Task: estimate the PET-OMat-S (machine-learned potential) result for ScAlN2 in R3m.
Answer: mean atomic volume 13 Å^3/atom

Q: What does GGA-PBE give for cubic ordered AlAs0.25P0.75 in P-43m (+0.75% isotropic strain within the (111) plane) (remark: without LO-TO splitting)?
A: The top zone-centre optical mode is 411 cm⁻¹.

Task: estimate the GGA-PBEsol result for rock-salt PbSe in Fm-3m (+1.6% biaxial strain in the (110) plane).
Answer: mean atomic volume 29 Å^3/atom
Measurements on unstrained PbSe (Fm-3m) find a volume of 28.71 Å³/atom (diffraction).

Q: What does ADP (force field) give for α-Zr in P63/mmc (-3.6% isotropic strain within the (0001) plane) (remark: without LO-TO splitting)?
A: The top zone-centre optical mode is 175 cm⁻¹.

Task: estimate the GGA-PBEsol result for ScGaAl6N8 in C2/m (-1.5% biaxial strain in the (100) plane).
Answer: a-axis length 9.279 Å, cell parameter along the b axis 4.115 Å, c-axis lattice parameter 8.106 Å, density 4.636 g/cm³, avg. NN distance r_NN 2.002 Å and min. Ga–1NN distance 1.961 Å

Task: estimate the r²SCAN result for orthorhombic FeSe in Cmme (2 GPa).
Answer: density of states N(E) averaged over approximately E_F ± 0.4 eV 0.418 states/eV per atom and maximum local spin moment 2.591 μ_B

Task: estimate the SevenNet-0 (machine-learned potential) result for CsCl-type AgLi in Pm-3m.
Answer: shear modulus (VRH average) 5.33 GPa, E_VRH 15.31 GPa, single-crystal elastic constant C11 41.93 GPa, single-crystal elastic constant C12 39.52 GPa, single-crystal elastic constant C44 12.56 GPa and Poisson's ratio (Hill) 0.437

Task: estimate the PET-OMat-S+D3(BJ) (machine-learned potential) result for tetragonal ordered Al0.5Ga0.5N in P4/mmm (+1% [110] uniaxial strain).
Answer: energy relative to the unstrained structure 0.779 meV per atom and applied uniaxial stress (σ > 0 for tension) 2.765 GPa

Q: What does GGA-PBE give for tetragonal ordered InAs0.5Sb0.5 in P4mm (space group Pmm2 prior to optimization)?
A: The calculated E_g is 0.0 eV.
Experimentally, InAs0.5Sb0.5 (alloy, zinc blende, F-43m) has a band gap of 0.11 eV (film, 5 K, magneto-infrared transmission).

Q: What does GGA-PBEsol give for cubic Ba3GeO4 in Pm-3m (remark: without LO-TO splitting)?
A: The top zone-centre optical mode is 269 cm⁻¹.

Task: estimate the PW91 result for cubic TiAl2 in Fm-3m (remark: doubtful).
Answer: density of states N(E) averaged over approximately E_F ± 0.2 eV 0.666 states/eV per atom

Task: estimate the PBE+D3(BJ) result for hexagonal ordered W0.25Mo0.75S2 in P-6m2.
Answer: a-axis length 3.150 Å, c-axis lattice parameter 24.17 Å, density 5.824 g/cm³ and avg. NN distance r_NN 2.402 Å

Task: estimate the GLLB-SC result for tetragonal perovskite PbTiO3 (+1.5% [001] uniaxial strain).
Answer: harmonic mean of the directional hole effective masses 0.643 m0

Task: estimate the rev-vdW-DF2 result for orthorhombic GaB7N4Sb4 in Pmm2.
Answer: mean atomic volume 17 Å^3/atom

Q: What does GGA-PBE give for tetragonal Fe2CoNi in P4/mmm (remark: doubtful)?
A: The average v_F is 2.321 10⁵ m/s.

Task: estimate the r²SCAN result for tetragonal InGa2Sb3 in I-4m2 (+2.4% isotropic strain within the (100) plane).
Answer: c-axis lattice parameter 19.25 Å, density 5.354 g/cm³, avg. NN distance r_NN 2.720 Å, min. Ga–1NN distance 2.690 Å, longest Ga–neighbour distance in the first coordination sphere 2.729 Å and out-of-plane strain normal to (100) -1.202 %